First-principles data

optB88-vdW predicts that rhombohedral Sc<sub>2</sub>PO in No. 166 has a volume of 14.7 Å³/atom.
rev-vdW-DF2 predicts that hexagonal YMgAl in No. 189 has a volume of 23.1 Å³/atom.
HSE predicts that FePt2Cd in P4/mmm has a volume of 15.7 Å³/atom.
DFT-LDA predicts that monoclinic YNbO<sub>4</sub> in No. 13 has a volume of 11.7 Å³/atom. Measurements on YNbO4 (C2/c) find a volume of 12.22 Å³/atom (diffraction).
r²SCAN gives orthorhombic Sc<sub>4</sub>NS<sub>3</sub> in No. 65 a volume of 16.1 Å³/atom.
SOGGA gives cubic VW<sub>3</sub> in No. 225 a volume of 14.9 Å³/atom.
HSE predicts that tetragonal Cu<sub>2</sub>HgSnS<sub>4</sub> in No. 121 has a volume of 21.6 Å³/atom.
DFT-LDA predicts that hexagonal BaPdO<sub>3</sub> in No. 182 has a volume of 16.4 Å³/atom.
rVV10 predicts that orthorhombic NbPd<sub>2</sub> in No. 71 (-2% biaxial strain in the (100) plane) has a volume of 16.1 Å³/atom.
TM gives B2 FeSi (at 6 GPa) a volume of 10.0 Å³/atom.
r²SCAN gives rhombohedral ScInN<sub>2</sub> in No. 160 (+1.5% uniaxial strain along [0001]) a volume of 15.2 Å³/atom.
r²SCAN predicts that cubic WGe in No. 198 (-3% uniaxial strain along [111]) has a volume of 15.1 Å³/atom.